Calculated properties

* SnWS2Se2 in P2/m: rev-vdW-DF2 E_form -0.41 eV per atom
* InS, sheet: PW91 ionization potential 6.39 eV
* alpha-Sn in Fd-3m, +1% (111) biaxial strain: RPBE near-Fermi-level density of states (DOS, window half-width ≈ 0.2 eV) 0.046 states/eV per atom
* ordered AlAs0.5Sb0.5 in P-4m2: DFT (r2SCAN) electron effective mass 0.19 mₑ
* ordered Cd0.75Hg0.25S0.25Te0.75 in Pm: RPBE compression modulus 39 GPa
* AlSc4InN6 in C2/m: DFT (PBEsol) hole eff. mass (directional harmonic avg.) 0.488 mₑ
* BiGaN2 in R-3m: optB88-vdW near-Fermi-level density of states (DOS, window half-width ≈ 0.2 eV) 0.064 states/eV per atom, arithmetic mean of the Voigt and Reuss shear moduli 44.63 GPa, VRH Young's modulus 120.9 GPa, C11 199.6 GPa, C12 116.5 GPa, C13 87.36 GPa
* ZrTe5 in Cmcm, +3% [100] uniaxial strain: PBE+D3(BJ) cell parameter a 4.092 angstrom, length of lattice vector b 14.27 angstrom, unit cell dimension c 13.45 angstrom, ρ 6.167 g/cm3, mean NN distance 2.902 angstrom, shortest Te–neighbor distance in the first coordination shell 2.786 angstrom [experiment: ZrTe5 (orthorhombic Cmcm): a = 3.98, b = 14.5, c = 13.72 Å (earlier experimental structure determination, on the paper's own axes); unstrained ZrTe5 (Cmcm): density = 6.102 g/cm³ (X-ray lattice constants)]
* PbGa2H2 in P-3m1: DFT (PBEsol) compression modulus 53 GPa
* S in P3_121: PET-OMAD-S+D3(BJ) (machine-learned potential) (remark: doubtful: it relaxed to a cell whose proportions differ from the given one's by over 8%) V/N 20.3 Å3/atom [experiment: S (Fddd): volume = 25.52 Å³/atom (diffraction)]
* wurtzite SnC: PET-OMat-S (machine-learned potential) compression modulus 120 GPa
* ilmenite-type LiNbO3, +2.4% (0001) biaxial strain: DFT (PBEsol) cell parameter a 5.320 angstrom, unit cell dimension c 14.09 angstrom, ρ 4.266 g/cm3, mean NN distance 1.959 angstrom, shortest O–neighbor distance in the first coordination shell 1.897 angstrom, maximum distance from O to its first-shell neighbors 2.264 angstrom [experiment: unstrained LiNbO3 (R-3): a = 5.212, c = 14.356 Å (powder, Powder X-ray Rietveld refinement); unstrained LiNbO3 (trigonal, R3c): density = 4655 kg/m³ (298 K)]
* GeSc2Se2Te2 in I-4m2, +2.25% [100] uniaxial strain: optB86b-vdW theoretical lowest direct band-gap energy E_dir 0.373 eV
* cubic CaZrO3: hybrid DFT (HSE06) theoretical band gap 4.90 eV
* Na2Ta2P3Cl3 in Amm2: DFT (LDA) (remark: doubtful: it includes the strain energy of another functional's geometry) E_form -0.65 eV per atom
* ordered Ge0.75Sn0.25 in P2/m: DFT (r2SCAN) near-Fermi-level density of states (DOS, window half-width ≈ 0.2 eV) 0.045 states/eV per atom
* FePt3Ni2 in Pmmm: DFT (PBE) near-Fermi-level density of states (DOS, window half-width ≈ 0.4 eV) 1.221 states/eV per atom, spin polarization around the Fermi energy -41.52 %, largest local spin magnetic moment μ_spin 3.005 Bohr magnetons
* CaPd2P2 in I4/mmm, +3% biaxial strain in the (001) plane: PET-OMat-S (machine-learned potential) strain-induced change in total energy 12.20 meV/atom, average in-plane normal stress (+ tensile, − compressive) 3.646 GPa
* TaIrCo2 in P4/mmm: MACE-MPA-0 (machine-learned potential) compression modulus 292 GPa
* zinc blende BP, -0.5% [111] uniaxial strain: PBE+D3 V/N 11.7 Å3/atom [experiment: unstrained BP (F-43m): volume = 11.77 Å³/atom (diffraction)]
* TiSi6C7 in R3m, +0.75% [0001] uniaxial strain: GFN1-xTB (tight binding) electron effective mass 1.72 mₑ
* ordered W0.375Mo0.625N in P3m1, 6 GPa: PW91 near-Fermi-level density of states (DOS, window half-width ≈ 0.4 eV) 0.377 states/eV per atom
* Co5Cu in P-62m: vdW-DF2 total magnetic moment per atom 1.33 μB/atom
* SnSi5C6 in P3m1, 3 GPa: PET-OMat-S (machine-learned potential) (remark: without LO-TO splitting) top zone-centre optical mode 921 cm^-1